Calculated properties

Q: What does r2SCAN meta-GGA give for rhombohedral Ba4O3 (#166)?
A: The volume is 26.2 Å³/atom.

Task: estimate the r2SCAN+D4 result for trigonal Ti3Se2S4 (#156).
Answer: volume 20.4 Å³/atom

Q: What does optB86b-vdW give for rhombohedral dibarium nitride (#166)?
A: The volume is 33.7 Å³/atom.
Experiment gives it a volume of 35.03 Å³/atom (293 K, diffraction).

Q: What does r2SCAN meta-GGA give for Be4Te3Se (P-4m2)?
A: The volume is 21.2 Å³/atom.

Task: estimate the r2SCAN meta-GGA result for rhombohedral HfCaN2 (#166).
Answer: volume 13.0 Å³/atom

Task: estimate the r2SCAN meta-GGA result for monoclinic Pd3CaSi2 (#12).
Answer: volume 16.8 Å³/atom

Task: estimate the r2SCAN meta-GGA result for orthorhombic In2CuSm (#63).
Answer: volume 22.0 Å³/atom

Task: estimate the r2SCAN meta-GGA result for pyrite-type platinum diphosphide (#205).
Answer: volume 15.6 Å³/atom
In experiments on PtP2 (Pa-3), the volume is 15.40 Å³/atom (diffraction).

Task: estimate the r2SCAN+rVV10 result for La4Sb2I3 (P-3m1).
Answer: volume 37.2 Å³/atom

Q: What does r2SCAN meta-GGA give for AgAuS2 (C2/m)?
A: The volume is 21.1 Å³/atom.

Task: estimate the r2SCAN meta-GGA result for RhTi3S6 (R-3).
Answer: volume 17.3 Å³/atom

Q: What does r2SCAN meta-GGA give for cubic tetracalcium trialuminate (#217)?
A: The volume is 14.8 Å³/atom.
In experiments on it, the volume is 15.12 Å³/atom (diffraction).

Q: What does HSE06 hybrid DFT give for corundum-type gallium(III) oxide?
A: The volume is 9.6 Å³/atom.
Experiment gives Ga2O3 (C2/m) a volume of 10.44 Å³/atom (273 K, diffraction).

Q: What does optB86b-vdW give for tetragonal Rb2GeBr2F4 (#139)?
A: The volume is 21.8 Å³/atom.

Task: estimate the r2SCAN+rVV10 result for HP-Bi2O3 (P31c).
Answer: volume 15.5 Å³/atom
In the lab, Bi2O3 (P-421c) shows a volume of 16.91 Å³/atom (diffraction).

Task: estimate the r2SCAN meta-GGA result for trigonal ZrFeSbO6 (#149).
Answer: volume 11.6 Å³/atom

Task: estimate the r2SCAN meta-GGA result for cubic W4TiHf (#216).
Answer: volume 17.6 Å³/atom

Q: What does r2SCAN meta-GGA give for triclinic Ga4Y4O11 (#1)?
A: The volume is 11.7 Å³/atom.

Task: estimate the r2SCAN meta-GGA result for La2CuSi (Amm2).
Answer: volume 25.8 Å³/atom

Task: estimate the r2SCAN meta-GGA result for monoclinic ZrO2 (P21/c).
Answer: volume 11.8 Å³/atom
In the lab, it shows a volume of 11.72 Å³/atom (diffraction).

Q: What does r2SCAN meta-GGA give for rhombohedral CrMn3Se6 (#148)?
A: The volume is 21.2 Å³/atom.

Task: estimate the r2SCAN+rVV10 result for tetragonal InCd2CuSe4 (#121).
Answer: volume 26.2 Å³/atom

Q: What does r2SCAN meta-GGA give for orthorhombic Sc4Th (#65)?
A: The volume is 26.1 Å³/atom.

Task: estimate the HSE06 hybrid DFT result for cubic silver molybdate (#227).
Answer: volume 14.8 Å³/atom
Experimentally, it has a volume of 14.45 Å³/atom (298 K, diffraction).

Q: What does r2SCAN meta-GGA give for trigonal Co8Hf3Mg (#156)?
A: The volume is 13.5 Å³/atom.

Q: What does r2SCAN meta-GGA give for monoclinic NpCuS2 (#14)?
A: The volume is 19.6 Å³/atom.

Task: estimate the r2SCAN+rVV10 result for orthorhombic Sn2SrO3 (#62).
Answer: volume 19.6 Å³/atom

Task: estimate the r2SCAN meta-GGA result for famatinite Cu3SbS4 (#121).
Answer: volume 19.3 Å³/atom
As measured, it has a volume of 19.49 Å³/atom (diffraction).

Task: estimate the r2SCAN meta-GGA result for hexagonal Sn3GaZr5 (#193).
Answer: volume 21.4 Å³/atom
In experiments on it, the volume is 21.21 Å³/atom (diffraction).

Task: estimate the r2SCAN+rVV10 result for tetragonal RuMn3La4Si4 (#115).
Answer: volume 21.4 Å³/atom

Q: What does r2SCAN meta-GGA give for BaW4O12 (Im-3m)?
A: The volume is 13.6 Å³/atom.

Task: estimate the r2SCAN meta-GGA result for rhombohedral Co4Fe5Ge (#166).
Answer: volume 11.4 Å³/atom